Calculated properties

Q: What does r²SCAN+U give for Sr3CoFeO7 in I4mm?
A: The mean atomic volume is 12.4 Å^3/atom.

Task: estimate the DFT-PBEsol result for LuO4U in P4/mmm.
Answer: ΔHf -3.45 eV/atom

Task: estimate the DFT-PBE result for Eu3GdNaS5 in Cm.
Answer: density 5.41 g/cm3, E_compound − E_competing phases 15 meV/atom, cohesive energy of the solid 4.62 eV/atom and total DOS at the Fermi energy 0.38 per eV per atom

Q: What does DFT-PBE give for BaKS4V in P21/m?
A: The density is 2.84 g/cm3, the E_compound − E_competing phases is -28 meV/atom and the cohesive energy of the solid is 4.32 eV/atom.

Task: estimate the r²SCANh result for OV in P63/mmc.
Answer: calculated band gap 3.06 eV

Q: What does DFT-r2SCAN give for As2CsKPd in Cmcm?
A: The mean atomic volume is 30.4 Å^3/atom.

Task: estimate the DFT-r2SCAN result for Ru5Sc8Si3 in Pm-3m.
Answer: mean atomic volume 16.7 Å^3/atom

Q: What does DFT-r2SCAN give for As2CuMnSr in I-4m2?
A: The bulk elastic modulus is 60 GPa.

Q: What does DFT-r2SCAN give for F7FeKRu in Imma?
A: The ΔHf is -2.42 eV/atom.

Q: What does r²SCANh give for Al4BaS7 in Pmn21?
A: The magnetic moment per atom is 0.00 μB/atom.

Q: What does DFT-HSE06 give for Fe2NiO6Ti in R3?
A: The mean atomic volume is 10.1 Å^3/atom.

Q: What does r²SCAN+D4 give for YCuTeS in Pnma?
A: The ΔHf is -1.34 eV/atom.

Task: estimate the DFT-PBE result for Bi2BrHoO4 in P4/mmm.
Answer: bulk elastic modulus 66 GPa

Task: estimate the r²SCAN+rVV10 result for Ru3Nb3Te8 in R3 (remark: the magnetic order is undecided).
Answer: site magnetic moment (max.) 0.29 μB, magnetization 0.00 T and abs((N_↑ − N_↓)/(N_↑ + N_↓)) at EF 0.0 %

Q: What does DFT-PBE give for B2 AlNi?
A: The magnetic moment per atom is 0.00 μB/atom.

In the lab, BaNiO5Tb2 (Immm) shows a volume of 13.90 Å³/atom (diffraction).
Q: What does r²SCAN+rVV10 give for BaNiO5Tb2 in Immm?
A: The mean atomic volume is 13.6 Å^3/atom.

Q: What does DFT-r2SCAN give for Ba3MnFe2O9 in R3m?
A: The calculated band gap is 0.73 eV.

Q: What does DFT-r2SCAN give for AlBa2CuMn2P4 in P42/nmc?
A: The density is 4.78 g/cm3, the E_compound − E_competing phases is -2 meV/atom and the cohesive energy of the solid is 4.12 eV/atom.

Measurements on S2W (R3m) find a volume of 17.74 Å³/atom (diffraction).
Q: What does DFT-PBE give for S2W in P-3m1?
A: The mean atomic volume is 20.9 Å^3/atom.

Task: estimate the DFT-r2SCAN result for Co8Cu3Ni3 in P4/mmm (remark: the magnetic order is undecided).
Answer: site magnetic moment (max.) 2.00 μB, magnetization 0.00 T, abs((N_↑ − N_↓)/(N_↑ + N_↓)) at EF 0.0 % and ferromagnetic stabilization energy relative to the lowest competing magnetic order 0.0 meV per magnetic atom

Experimentally, AlH4K (Pnma) has a formation enthalpy of -183.7 kJ/mol (single crystal, 298 K).
Task: estimate the DFT-r2SCAN result for AlH4K in I41/a.
Answer: ΔHf -0.27 eV/atom

Q: What does r²SCANh give for BBeLiO3 in P1?
A: The calculated minimum vertical gap between the valence and conduction bands is 8.46 eV, the density is 2.65 g/cm3 and the E_compound − E_competing phases is 61 meV/atom.

Task: estimate the DFT-r2SCAN result for In2LaNi in Cmcm.
Answer: bulk elastic modulus 72 GPa

Task: estimate the DFT-r2SCAN result for As4K4O9 in Pm.
Answer: calculated band gap 3.83 eV